Computed values

r2SCAN gives a (10-10)-oriented slab of Ca2In6Mg (~11 Å thick, indexed on the ordered crystal's axes) an electronic DOS in a window of about ±0.2 eV centered on the Fermi energy of 0.372 states/eV per atom. HSE06 predicts that Ga4Ir5Nb(110) in P4/mmm (8.3 Å thick layer) has a WF of 4.92 eV. GAM gives a neutral Cd vacancy (site 2 of 4) in Cd4Zn3S6Se in R3m (42-atom cell, from the pure elements) (remark: doubtful: it includes the strain energy of another functional's geometry) a formation enthalpy of 3.37 eV. PBEsol predicts that the (001) surface of PtCu6 in I4/mmm (11.4 Å film) has a surface energy γ of 1.84 J m⁻². In experiments on OSiSr3 (Pnma), the optical gap is 0.84 eV (from a Tauc plot for a direct gap, at room temperature, by diffuse reflectance, on a pressed powder). HSE06 gives P replacing O in OSiSr3 in Pnma (25% P-doped) (remark: doubtful) a computed max. energy gap near EF of 1.083 eV, a total spin magnetic moment of the cell of 0.000 μB and a highest spin moment of any atom of 0.000 μB. r2SCAN gives Au6MgZr in C2/m a unit-cell edge length a of 9.138 Å, a b-axis lattice constant of 4.203 Å and a lattice parameter c of 8.341 Å. PBEsol+SOC predicts that NbW in Fd-3m has a computed energy gap of 0.00 eV. r2SCAN+D3(BJ) predicts that a neutral In-on-Sb antisite in Ti4InSbN2 in P-6m2 (32-atom cell, from the pure elements) has a formation enthalpy of 0.02 eV. HSE06 gives Fe2Pd4SSe3 in Cm a computed energy gap of 0.00 eV. SevenNet-0 (machine-learned potential) gives GaGeMn(001) in I4/mmm (5.7 Å thick layer) a surface energy γ of 0.47 J m⁻². HSE06 predicts that the (110) surface of MgZr4Zn in P4/mmm (6.6 Å film) has an electronic DOS in a window of about ±0.2 eV centered on the Fermi energy of 0.762 states/eV per atom. r2SCAN gives CaPPt3 in I4mm a volume per atom of 17.4 Å³ per atom. HSE06 predicts that I replacing S (site 4 of 4) in Ag2S4SiZn in Pc (substitution level 1/16) has a unit-cell edge length a of 6.427 Å, a b-axis lattice constant of 6.715 Å, a lattice parameter c of 10.32 Å, a doped-site bond distance d_avg, averaged over the 4 nearest neighbours of 2.869 Å and a ΔV/V (per-atom volumes) of 3.720 %. SevenNet-l3i5 (machine-learned potential) gives Cr4VW3 in P4/mmm a lowest zone-center optical phonon frequency (negative if imaginary) of 72.06 cm⁻¹. LDA predicts that a sheet of RhSb3S8 in R-3m (1 layer) has a WF of 5.35 eV. SOGGA11 gives Al3Co2Ni3 in Amm2 a magnetization M of 0.12 μB per atom.